Computed values

fluorite-type H2Lu (space group Fm-3m), [001]–[110] shear strain: +3% | GGA-PBEsol (remark: without LO-TO splitting) | highest zone-center phonon frequency: 1211 cm⁻¹ [experiment: unstrained H2Lu (Fm-3m): highest zone-centre phonon 1200 cm⁻¹ (powder, Raman spectroscopy)]